[r²SCAN] triclinic SrSn3Nb8O24 [P1]: energy above the convex hull of competing phases = 12 meV atom⁻¹
[r2SCAN+U] hexagonal La3MgAlO7 [P63]: ΔH_f = -3.55 eV/atom
[r²SCAN] RbLaIr4Si4 [P4/mmm], (001) surface: work function Φ = 0.84 eV
[HSE06] tetragonal ZnMnO2 [I41/amd]: max. atomic moment = 4.24 Bohr magnetons, μ_0M_s = 0.00 T, energy by which FM order is favored over the best competing order = -56 meV per magnetic atom
[r²SCAN] Lu2ZnSe4 [P63mc]: crystallographic density D_x = 6.73 g/cm³, energy above the convex hull of competing phases = 28 meV atom⁻¹, cohesive energy = 4.60 eV/atom
[the study of doping limits (r2SCAN+rVV10, against HSE06's band edges)] BaSrCdTe3 [Pnma]: p-type doping limit relative to the valence band maximum = -0.23 eV, n-type doping limit (E_CBM − E_F) = 0.58 eV
[r²SCAN] hexagonal NaCu4Rh8O16 [P-6m2]: crystallographic density D_x = 6.18 g/cm³, energy above the convex hull of competing phases = 58 meV atom⁻¹, cohesive energy = 4.52 eV/atom, density of states at the Fermi level = 0.44 per eV per atom
[r2SCAN+U+rVV10] trigonal Ni4Re2O11 [P321]: max. atomic moment = 1.62 Bohr magnetons, μ_0M_s = 0.00 T, energy by which FM order is favored over the best competing order = -21 meV per magnetic atom
[r²SCAN] Ti6Ru6OsAl [C2/m], (51-3) surface: surface formation energy = 2.86 J m⁻²
[r²SCAN] Ti2Co2SnSb [P-4m2], (001) surface, slab: large: ΔE_H* (r2SCAN) = -0.60 eV, CH3 adsorption energy (r2SCAN) = 0.07 eV, ΔE(H*) − ΔE(CH3*) computed with r2SCAN = -0.68 eV
[HSE06, as a correction to r2SCAN+rVV10] hexagonal WS2 [P63/mmc], (0001)-oriented surface: HSE06-calculated ionization energy (IE) = 5.24 eV, HSE06 electron affinity of the most stable surface = 3.95 eV [experimental value: WS2 (R3m): ionisation energy 5.74 eV (film, 1 layer), electron affinity 3.62 eV (film, 1 layer, inverse photoemission with UPS)]
[r2SCAN+rVV10] K3SbH2 [P31]: V/N = 26.2 Å3/atom
[r²SCAN] orthorhombic BiAlTeO6 [Pna21]: V/N = 11.7 Å3/atom
[r²SCAN] monoclinic Ag18AuHg3In6 [C2/m]: magnetic moment = 0.00 μB per atom
[r²SCAN] hexagonal AcGe3 [P63/mmc], (10-11)-oriented surface: work function Φ = 3.86 eV
[r²SCAN] CsHf6Zr3N12 [P-31m]: ΔH_f = -1.66 eV/atom
[HSE06] trigonal ordered Ga0.5Al0.5N [P3m1]: ΔH_f = -1.03 eV/atom
[r²SCAN] Zn3TeO6 [Ia-3]: K_0 = 158 GPa
[r2SCAN+rVV10] monoclinic Na2ZrSnTe4 [P2/c], (1 0 -1)-oriented surface: ionization potential = 4.38 eV
[r2SCAN+rVV10] hexagonal CsSc4Zr3N8 [P-6m2], (0001)-oriented surface: work function Φ = 1.79 eV
[r²SCAN] orthorhombic NiPtSi2 [Pmn21], H_i: binding energy for single-H insertion = -1.11 eV, relaxation volume of one H interstitial = 4.0 Å3, M_tot(host cell + one H atom) − M_tot(host cell) = 0.00 Bohr magnetons
[r2SCAN with the RPA's correction] hexagonal NbPd3 [P63/mmc], V_Pd^{0}: V_Pd formation energy (RPA-corrected) = 2.52 eV
[r²SCAN] monoclinic Sr2Si3O8 [P21/c]: crystallographic density D_x = 3.49 g/cm³, energy above the convex hull of competing phases = 20 meV atom⁻¹, cohesive energy = 6.29 eV/atom
[r²SCAN] orthorhombic La2Ni2In [Cmmm]: modulus of rigidity = 25 GPa, Young's modulus (Y) = 68 GPa
[HSE06] rhombohedral CaNbF6 [R-3m]: computed E_g = 2.24 eV
[r²SCAN] cubic Rh2InSb [Fm-3m]: crystallographic density D_x = 10.82 g/cm³, energy above the convex hull of competing phases = 255 meV atom⁻¹, cohesive energy = 4.23 eV/atom, density of states at the Fermi level = 0.79 per eV per atom
[r2SCAN+rVV10] Ta2O5 [C2/m]: mean specific surface energy of the Wulff polyhedron = 0.68 J m⁻², dominant facet family's share of the equilibrium crystal shape (ECS) area = 39 %, flatness of the Wulff construction = 1.14, elongation ratio of the Wulff shape = 1.05, particle sphericity from the Wulff construction = 0.88, nanoparticle formation energy (size 5 nm) = -2.918 eV/atom
[r2SCAN+rVV10] monoclinic Na5InC12(BH4)2 [P21/m]: V/N = 11.4 Å3/atom
[r2SCAN+rVV10] monoclinic In2V3Cl8 [C2/m]: modulus of rigidity = 10 GPa, Young's modulus (Y) = 25 GPa
[r²SCAN] tetragonal Ba2HfTi4O7N2 [I4/mmm]: magnetic moment = 0.00 μB per atom
[r²SCAN] Cr3Nb9S16 [P-6], (10-10) surface: r2SCAN-calculated energy of nondissociative adsorption of CH4 = -0.31 eV
[PBEsol] orthorhombic ZrWMo [Imma], (1 2 1)-oriented surface: work function Φ = 4.05 eV